Calculated properties

crystal & space group & case & functional & result & expt. \\
\hline
In₄P₂Rb & I4/mmm, No. 139 & - & DFT (PBEsol) & net spin moment 0.00 μB per atom & - \\
CaCdPt & Pnma, No. 62 & - & r2SCAN meta-GGA & computed E_gap 0.00 eV & - \\
B₂C₂Y & P4/mbm, No. 127 & - & r2SCAN meta-GGA & minimum plasma energy over polarizations 5.19 eV; solar-weighted absorptance of a planar surface 48 %; −Re(ε)/Im(ε) at a wavelength of 633 nm 0.03; 633 nm reflectivity 43 %; daylight transmittance at a film thickness of 10 nm 65 %; absolute reflectance anisotropy between polarizations at 633 nm 22 points & - \\
BFO₂Pb & P2₁, No. 4 & - & r2SCAN meta-GGA & total (electronic + ionic) dielectric constant 21.9 & - \\
In₆MgSr & Fm3̄m, No. 225 & - & r2SCAN meta-GGA & spectral width of the hyperbolic region 0.00 eV; C* 2; L* colour parameter 94; red–green coordinate a* 1; yellowness (b*) 2; minimum plasma energy over polarizations 7.27 eV & - \\
KTe₂Tl & P6̄m2, No. 187 & - & r²SCAN+rVV10 & net spin moment 0.00 μB per atom & - \\
NbO₁₀P₃ & P1̄, No. 2 & - & r2SCAN meta-GGA & V/N 14.4 A^3/atom & - \\
chalcopyrite zinc germanium diarsenide & - & - & r²SCAN, of the electrons alone, at long wavelengths & linear birefringence 0.073; refractive index (RI) 3.650 & refractive index 3.5 (experimental value quoted from a compilation) \\
H₄PdSr₂ & I4/mmm, No. 139 & temperature: 600, bands: hse06, doping: 20 & r²SCAN's bands fitted to HSE06's (with spin-orbit coupling) & bandgap of the input band structure (HSE06 with spin-orbit coupling, negative if the bands overlap) 1.29 eV & - \\
cubic thorium(IV) oxide & - & - & DD-r²SCANH with spin-orbit coupling & E_g^dir − E_g (DD-r2SCANH) 0.09 eV & - \\
NaLaO(OH)2 & Fmmm & - & HSE06 hybrid DFT & formation energy per atom -2.01 eV atom⁻¹ & - \\
Cl₂KNa & Imma, No. 74 & compare: mixture & RPBE & RPBE equilibrium volume 30.49 A^3/atom; energy of formation E_f at the RPBE level -1.840 eV atom⁻¹ & - \\
AlLi₂Mg & F4̄3m, No. 216 & - & r2SCAN meta-GGA & formation energy per atom -0.12 eV atom⁻¹ & - \\
orthorhombic CoTe2 & Pnnm & - & r2SCAN meta-GGA & ρ 7.77 g/cm³; E_coh per atom 3.26 eV atom⁻¹; electronic DOS g(E_F) 0.25 per eV per atom & density 8 g/cm³ (marcasite, from X-ray cell), cohesive energy 3.1 eV per atom (marcasite, atomization enthalpy at 298 K, emf cell) \\
CsO₆S₂Y & Pa3̄, No. 205 & - & r2SCAN meta-GGA & computed E_gap 4.53 eV & - \\
CdSn₄Te₅ & R3̄m, No. 166 & - & r²SCAN+rVV10 & V/N 30.9 A^3/atom & - \\
AgS₂Y & R3̄m, No. 166 & - & r2SCAN meta-GGA & high-frequency dielectric constant 6.79; lowest optic-mode frequency ω_opt,min 40 cm⁻¹; highest phonon frequency at Γ with the non-analytical term correction 307 cm⁻¹; vibrational frequency of silver moving in phase with its own copies 45 cm⁻¹ & - \\
NiAs-type scandium monotelluride & - & - & r2SCAN meta-GGA & ρ_ph(300 K) along the best-conducting direction (r2SCAN) 28.04 micro-ohm cm; resistivity anisotropy ρ_max/ρ_min (r2SCAN) 2.17; phonon-limited resistivity at 77 K from the Ziman formula (r2SCAN) 7.24 micro-ohm cm; phonon-limited temperature coefficient of resistivity α (r2SCAN, 300 K) 0.36 % per K; Drude momentum relaxation time at T = 300 K calculated with r²SCAN 11.4 fs; unscreened plasma frequency ω_p from the r²SCAN functional 3.13 eV & - \\
C₂LiO₂ & I4̄, No. 82 & - & r2SCAN meta-GGA & V/N 10.3 A^3/atom & - \\
Al₂O₅Pb₂ & C2/c, No. 15 & - & r²SCAN, of the electrons alone, at long wavelengths & refractive index (RI) 2.000; linear birefringence 0.105 & - \\
Br₃RbV & P6₃/mmc, No. 194 & - & r²SCAN+U+rVV10 & smallest energy separation to the next band among states near the valence band maximum 0.00 eV; m_h* along the lightest direction 4.88 m0; m_h* along the heaviest direction 7.86 m0; separation ΔE between the top valence band and the next lower band at the hole band edge 0.13 eV & - \\
In₉Rh₂ & P2₁/c, No. 14 & - & r2SCAN meta-GGA & spectral width of the hyperbolic region 0.00 eV; C* 2; L* colour parameter 85; red–green coordinate a* -1; yellowness (b*) 2; minimum plasma energy over polarizations 2.69 eV & - \\
NaSrBO3 & Pnma & - & HSE06, of the electrons alone, at long wavelengths & linear birefringence 0.028; refractive index (RI) 1.647 & - \\
LuNaSSe & R3m, No. 160 & - & r2SCAN meta-GGA & formation energy per atom -2.01 eV atom⁻¹ & - \\
BrCY & C2/m, No. 12 & - & r²SCAN+rVV10 & ρ 4.66 g/cm³; ΔE vs. competing phases -8 meV per atom; E_coh per atom 5.82 eV atom⁻¹; electronic DOS g(E_F) 0.25 per eV per atom & - \\
AuBaCaLi & Pmmn, No. 59 & - & DFT (PBE) & V/N 33.3 A^3/atom & - \\
CsO₆VW & Cm, No. 8 & - & r2SCAN meta-GGA & ρ 5.36 g/cm³; ΔE vs. competing phases 57 meV per atom; E_coh per atom 5.79 eV atom⁻¹ & - \\
ZrV2O7 & Pa-3 & - & HSE06 hybrid DFT & V/N 17.5 A^3/atom & - \\
Cs2Zn10P3Br13 & Cm & temperature: 300 & r²SCAN+rVV10 & average LTC at 300 K excluding isotope scattering, from r2SCAN Boltzmann transport calculations 0.30 W/(m K); 4ph scattering rate Γ_4ph normalised by the total rate for heat-carrying modes at 300 K (BTE with r2SCAN force constants) 23 % & - \\
CaCo2Si2 & I4/mmm & - & r2SCAN meta-GGA & formation energy per atom -0.55 eV atom⁻¹ & - \\
Y4SiBi2Br & I4/mmm & - & r2SCAN meta-GGA & formation energy per atom -1.12 eV atom⁻¹ & - \\
InZrSe2 & P-3m1 & - & r²SCAN, from the optical spectrum & ħω_p (Drude) 3.71 eV & - \\